We ran PBEsol on TiHfCN [P4/mmm] and found that its lowest optical phonon frequency at Γ (imaginary shown as negative) is 224.0 cm-1.
We ran PET-OMat-S+D3(BJ) (machine-learned potential) on monoclinic In3Ga3Se2Te4 [Cm] and found that its average volume per atom is 31 A^3/atom.
When the (100) surface of W4Re [C2/m] (6.5 Å film) is calculated with PBE, the mean nearest-neighbour distance is 2.617 Å, the slab thickness d between the centres of the outermost atoms is 4.878 Å and the min. internuclear distance is 2.567 Å.
We ran RPBE on a Sb-on-Bi substitution in tetragonal Li2MgBi [P4/mmm] (sublattice concentration 1/8) (remark: doubtful: it includes the strain energy of another functional's geometry) and found that its substitutional energy is -0.3 eV.
We ran PET-OMat-S (machine-learned potential) on rock-salt ZrN [Fm-3m] and found that its incompressibility is 239 GPa. When it is measured, the bulk modulus is 216 GPa (single crystal, from measured single-crystal elastic constants).
When orthorhombic HfZr3O8 [Pmm2] is calculated with RPBE, the theoretical largest eigenvalue gap in the neighborhood of the Fermi level is 4.045 eV and the theoretical electronic gap between occupied and empty levels is 4.045 eV.
We ran LDA on Ag substituting for Pd (8-fold site) in CaPd5 [P6/mmm] (1 in 30) and found that its density of states within about 0.4 eV of the Fermi energy is 0.797 states/eV per atom.
We ran PBE on the (110) surface of ZrTiO4 [Pmc21] (7.1 Å film) (remark: doubtful: it includes the strain energy of another functional's geometry) and found that its γ_surf is 0.4 J m⁻².
When the (001) facet of monoclinic NiAl5 [P2/m] (6.5 Å thick film) is calculated with EAM (force field), the γ_surf is 1.0 J m⁻².
We ran PBE on the (100) facet of orthorhombic In3P2As [Imm2] (8.4 Å thick film) (remark: doubtful: it includes the strain energy of another functional's geometry) and found that its γ_surf is 0.6 J m⁻².
We ran PBEsol on orthorhombic copper germanium selenide [Imm2] and found that its density of states within about 0.2 eV of the Fermi energy is 0.156 states/eV per atom.
When a Bi-on-Se substitution in β-indium(II) selenide (sublattice concentration 1/16) is calculated with PBE+D3(BJ) (remark: doubtful), the total magnetization of the cell is 0.322 Bohr magnetons and the largest local spin magnetic moment μ_spin is 0.054 Bohr magnetons.
We ran PBE+U on a Zr-on-Bi substitution in rhombohedral Li2NbBiO6 [R3] (sublattice concentration 1/4) (remark: doubtful) and found that its total magnetization of the cell is 0.999 Bohr magnetons.
When monoclinic BaSeS [Cc] is calculated with PBEsol, the cell length a is 9.308 Å, the cell parameter along the b axis is 4.812 Å, the c is 9.135 Å, the mass density is 4.529 g/cc, the mean nearest-neighbour distance is 2.581 Å and the β (conventional cell) is 117.1 deg.
When skippenite (Bi2Se2Te) [R-3m] is calculated with MACE-MPA-0+D3(BJ) (machine-learned potential), the formation energy per atom is -0.4 eV per atom. As measured, it has a formation enthalpy of -128 kJ/mol.
We ran HSE06 on a sheet of MoTe2 and found that its conduction band minimum below the vacuum level is 3.7 eV.
We ran r²SCAN on a Bi-on-Ge substitution in cubic Si4Ge3C [P-43m] (sublattice concentration 1/24) and found that its density of states within about 0.4 eV of the Fermi energy is 0.081 states/eV per atom.
When α-cristobalite SiO2 [P43212] is calculated with LDA (remark: doubtful: it includes the strain energy of another functional's geometry), the formation energy per atom is -3.0 eV per atom. In the lab, it shows a formation enthalpy of -909 kJ/mol, or -3.14 eV/atom (α-cristobalite, 298 K).
We ran PBEsol on Au3AgIn [P3m1] (remark: doubtful: the k-mesh, or the interpolation on it, may be too coarse) and found that its density of states within about 0.2 eV of the Fermi energy is 0.333 states/eV per atom.
When monoclinic Na4SeS5 [Cm] is calculated with LDA, the ΔE_mix vs. Cmc21 Na2S3 and Cmc21 Na2Se3 is 0.442 meV/atom.
When trigonal Cu2Al3 [P-3m1] is calculated with PBEsol, the cell length a is 4.101 Å, the c is 4.989 Å, the mass density is 4.754 g/cc, the mean nearest-neighbour distance is 2.458 Å and the min. internuclear distance is 2.448 Å. In the lab, it shows a = 4.106, c = 5.094 Å (powder).
We ran PBE on a Pb-on-Ga substitution in rhombohedral GaAlO3 [R-3] (sublattice concentration 1/8) (remark: doubtful) and found that its substitutional energy is 4.4 eV.
We ran PBE0@PBE on an isolated sheet of monoclinic In3GaSe3S [Pm] (2L) (remark: doubtful) and found that its IP is 6.2 eV.
We ran PBEsol on a neutral O interstitial defect in marcasite-type ruthenium diarsenide [Pnnm] (Ru-rich case, periodic cell with 24 atoms) and found that its defect formation enthalpy ΔHf is 0.4 eV.
We ran PBEsol on a Ta-on-vanadium substitution in tetragonal VCoSi [I-4m2] (biaxially strained by -1% in the ordered crystal's own (001) plane, 1 out of 8) and found that its cell length a is 3.753 Å, its c is 5.462 Å, its average distance from the dopant site to its 4 nearest neighbors is 2.369 Å and its volume change per atom is 1.034 %.
We ran r²SCAN on a Ge-on-Al substitution in rhombohedral yttrium monoaluminate (YAlO3) [R32] (sublattice concentration 1/8) and found that its cell length a is 5.394 Å, its c is 13.76 Å, its average distance from the dopant site to its 6 nearest neighbors is 2.119 Å and its volume change per atom is 1.627 %.
We ran MACE-MPA-0 (machine-learned potential) on a Te-on-P substitution in trigonal Cu2HfP2 [P-3m1] (sublattice concentration 1/12) and found that its substitutional energy is 1.0 eV.
We ran HSE06 on an isolated sheet of VCrCl6 (remark: doubtful: it includes the strain energy of another functional's geometry) and found that its enthalpy of mixing from the two-dimensional end members CrCl3 and VCl3 of the same structure type is 71.95 meV/atom.
When the (010) facet of orthorhombic Pt2Pd3 [Immm] (7.9 Å thick film) is calculated with PBE, the density of states within about 0.2 eV of the Fermi energy is 2.035 states/eV per atom.
We ran PBE on the (110) facet of Heusler MnAu2Al (6.8 Å thick film) and found that its mean nearest-neighbour distance is 2.756 Å, its slab thickness d between the centres of the outermost atoms is 4.721 Å and its min. internuclear distance is 2.739 Å.
When an isolated sheet of trigonal yttrium monobromide (YBr) [P-3m1] (2L) is calculated with rVV10, the cleavage energy is 0.3 J m⁻².
We ran MS2 on monoclinic Sr2HfZrO6 [C2/m] (remark: doubtful: it includes the strain energy of another functional's geometry) and found that its ΔE_mix vs. Imma SrHfO3 and Imma SrZrO3 is 0.105 meV/atom.